* ordered Cd0.8Mg0.2Se0.2Te0.8 (space group I-4m2): SOGGA volume 32.4 Å³ per atom
* NiWO4 (space group P2/c), -1.5% biaxial strain in the (100) plane: BLYP+U (remark: not the ground state) largest spin moment on one atom 1.773 μB; vs measured: NiWO4 (P2/c): ordered moment = 2.25 μB (for Ni, by neutron diffraction, on a single crystal)
* GaAl4N2As3 (space group R3m): rev-vdW-DF2 density of states within about 0.2 eV of the Fermi level 0.055 states/eV per atom
* NaRhTe2 (space group R-3m): PBEsol+DMFT largest lasting moment of a d shell in the paramagnet 0.000 μB, largest instantaneous moment of a d shell 1.131 μB
* ordered AlP0.5As0.25Sb0.25 (space group R3m): DFT-r2SCAN lowest optical phonon at the zone centre (negative if imaginary) 54.48 cm⁻¹, mean lattice thermal conductivity at 300 K 35.96 W/(m K), lattice thermal conductivity across the c axis at 300 K 44.48 W/(m K), mean lattice thermal conductivity at 300 K with a single isotope of each element 36.47 W/(m K)
* Y2LiSi2 (space group P4/mbm): DFT-HSE06 theoretical band gap 0.00 eV
* LaAgCdAs2 (space group P3m1), on the lattice of LaAgCdP2: DFT-PBEsol theoretical smallest direct gap 0.651 eV
* ordered Sc0.75Ga0.25N (space group Cmmm): DFT-PBEsol (remark: without LO-TO splitting) highest zone-center phonon 663 cm⁻¹